First-principles data

r2SCAN gives 1:2 ordered perovskite Ba3MgNb2O9 (-2.4% uniaxial strain along [0001]) an a-axis lattice constant of 5.813 Å, a lattice constant c of 6.925 Å, a ρ of 6.278 g/cm^3, an average nearest-neighbor distance of 2.152 Å, a minimum first-shell distance around Nb of 1.921 Å and a longest Nb bond length in the first coordination shell of 2.090 Å. In the lab, unstrained Ba3MgNb2O9 (P-3m1) shows a = 5.8, c = 7.09 Å (powder X-ray diffraction). In the lab, unstrained Ba3MgNb2O9 (hexagonal perovskite, P-3m1) shows a density of 6.211 g/cm³ (ceramic, X-ray density). PBE gives orthorhombic N2 Nb1 Ta1 [Ama2] (+0.8% biaxial strain in the (100) plane) an a-axis lattice constant of 5.767 Å, a b lattice parameter of 5.958 Å, a lattice constant c of 10.32 Å, a ρ of 11.31 g/cm^3, an average nearest-neighbor distance of 2.237 Å and a minimum first-shell distance around Ta of 2.231 Å. PBE predicts that orthorhombic Ge1 O8 Si1 Sn2 [Pmmm] has an a-axis lattice constant of 3.032 Å, a b lattice parameter of 6.540 Å, a lattice constant c of 6.559 Å, a ρ of 5.952 g/cm^3, an average nearest-neighbor distance of 1.938 Å and a minimum first-shell distance around Si of 1.895 Å. PBE gives 2H-YCuO2 (at 3 GPa) an a-axis lattice constant of 3.515 Å, a lattice constant c of 11.40 Å, a ρ of 5.022 g/cm^3 and an average nearest-neighbor distance of 1.935 Å. Measurements on YCuO2 (P63/mmc) at ambient pressure find a = 3.522, c = 11.42 Å (powder). PBEsol predicts that orthorhombic As4 Ge1 Rb2 Zn3 [C222] (-2% biaxial strain in the (001) plane) has an a-axis lattice constant of 5.641 Å, a b lattice parameter of 14.26 Å, a lattice constant c of 5.843 Å, a ρ of 5.223 g/cm^3, an average nearest-neighbor distance of 2.708 Å and a minimum first-shell distance around Zn of 2.541 Å. PBE predicts that kesterite Cu2ZnSnSe4 [I-4] has an a-axis lattice constant of 5.769 Å, a lattice constant c of 11.53 Å, a ρ of 5.426 g/cm^3, an average nearest-neighbor distance of 2.468 Å, a minimum first-shell distance around Zn of 2.498 Å and a longest Zn bond length in the first coordination shell of 2.498 Å. As measured, it has a = 5.694 Å (tetragonal) and a density of 5.67 g/cm³. PBEsol predicts that LaPb2TaO6 [C2/m] (+1.5% biaxial strain in the (001) plane) has an a-axis lattice constant of 10.19 Å, a b lattice parameter of 5.980 Å, a lattice constant c of 6.116 Å, a ρ of 8.977 g/cm^3, an average nearest-neighbor distance of 2.141 Å and a minimum first-shell distance around O of 1.984 Å. PBEsol predicts that trigonal Co1 Ni1 Si6 Ti1 [P3m1] (-1% uniaxial strain along [1-100]) has an a-axis lattice constant of 3.639 Å, a lattice constant c of 10.76 Å, a ρ of 4.461 g/cm^3, an average nearest-neighbor distance of 2.314 Å, a minimum first-shell distance around Ti of 2.580 Å and a longest Ti bond length in the first coordination shell of 2.833 Å.